Calculations on Cu2CdSiS3Te (space group Cm) with HSE06 yield a calculated maximum bandgap in the neighbourhood of the Fermi energy of 1.725 eV and a calculated electronic gap between occupied and empty levels of 1.725 eV. Calculations on La₃YO₆ (space group R3̄) with HSE06 yield a calculated maximum bandgap in the neighbourhood of the Fermi energy of 5.383 eV and a calculated electronic gap between occupied and empty levels of 5.383 eV. Calculations on a hydrogen-for-oxygen substitution (H_{O}) (site 1 of 4) in m-lanthanum orthovanadate (1 in 16) with r²SCAN (remark: doubtful) yield a calculated maximum bandgap in the neighbourhood of the Fermi energy of 2.844 eV. As measured, LaVO4 (P21/c) has an optical gap of 3.4 eV (roughly, from a Tauc plot that assumes an indirect gap, at room temperature, by diffuse reflectance, on a polycrystal). Calculations on a vanadium-for-cadmium substitution (site 4 of 4) in Cd₄HgSeTe₄ (space group Cm) (1 in 12) with PBE0-1/3 (remark: doubtful) yield a calculated maximum bandgap in the neighbourhood of the Fermi energy of 1.713 eV. With HSE06, we obtain for a neutral vacant potassium site (Va_{K}) (site 2 of 2) in K₂YBiS₄ (space group P2/m) (32-atom cell) a calculated maximum bandgap in the neighbourhood of the Fermi energy of 2.733 eV and a calculated electronic gap between occupied and empty levels of 0.000 eV. With WC, we obtain for a neutral vacant sulfur site (Va_{S}) in Bi₂Te₂S (space group P1̄) (30-atom cell) a calculated maximum bandgap in the neighbourhood of the Fermi energy of 0.358 eV and a calculated electronic gap between occupied and empty levels of 0.000 eV. Measurements on undoped Bi2Te2S (R-3m) find a band gap of 0.22 eV (polycrystal, from the Seebeck coefficient against temperature). Calculations on a potassium-for-lithium substitution (K_{Li}) (site 1 of 2) in Li₃IrO₄ (space group P1̄) (1 in 18) with HSE06 (remark: doubtful) yield a calculated maximum bandgap in the neighbourhood of the Fermi energy of 1.702 eV, a calculated electronic gap between occupied and empty levels of 1.702 eV, a net μ_spin per cell of 2.011 μ_B and a maximum local spin moment of 1.218 μ_B. Calculations on a neutral sulfur antisite on the copper site (S_{Cu}) in CsCuS (space group Cmcm) (36-atom cell) with HSE06 (remark: doubtful: the k-mesh, or the interpolation on it, may be too coarse) yield a calculated maximum bandgap in the neighbourhood of the Fermi energy of 2.601 eV. With HSE06, we obtain for CaScAsO (space group Pmma) a calculated maximum bandgap in the neighbourhood of the Fermi energy of 0.473 eV and a calculated electronic gap between occupied and empty levels of 0.473 eV. Calculations on Rb2PdSe2 (space group Immm) with r²SCAN yield a calculated maximum bandgap in the neighbourhood of the Fermi energy of 1.121 eV and a calculated electronic gap between occupied and empty levels of 1.121 eV. With HSE06+D3(BJ), we obtain for Bi₃InSe₆ (space group Cm) a calculated maximum bandgap in the neighbourhood of the Fermi energy of 1.004 eV and a calculated electronic gap between occupied and empty levels of 1.004 eV. Experiment gives Bi1.5In0.5Se3 (alloy, R-3m) a band gap of 0.6 eV (film, optical). With HSE06, we obtain for S substituting for O (site 3 of 3) in Lu2Si2O7 (space group C2/m) (1 in 28) a calculated maximum bandgap in the neighbourhood of the Fermi energy of 5.426 eV and a calculated electronic gap between occupied and empty levels of 5.426 eV. When undoped Lu2Si2O7 (C2/m) is measured, the optical gap is 7.15 eV (10 K, exciton peak in synchrotron VUV luminescence excitation). Calculations on In₆AlP₇ (space group R3m) with EV93 yield a calculated maximum bandgap in the neighbourhood of the Fermi energy of 1.405 eV and a calculated electronic gap between occupied and empty levels of 1.405 eV. Calculations on Bi substituting for Sn in Ag2CdSnS4 (space group I-42m) (1 in 4) with r²SCAN yield a calculated maximum bandgap in the neighbourhood of the Fermi energy of 0.541 eV and a calculated electronic gap between occupied and empty levels of 0.000 eV. Calculations on MgBeZn₂Te₄ (space group P3m1) with DD-PBE0 yield a calculated maximum bandgap in the neighbourhood of the Fermi energy of 2.601 eV and a calculated electronic gap between occupied and empty levels of 2.601 eV. With HSE06, we obtain for a neutral vacant fluorine site (Va_{F}) in NaSrVF₆ (space group P312) (27-atom cell) (remark: doubtful) a calculated maximum bandgap in the neighbourhood of the Fermi energy of 3.240 eV.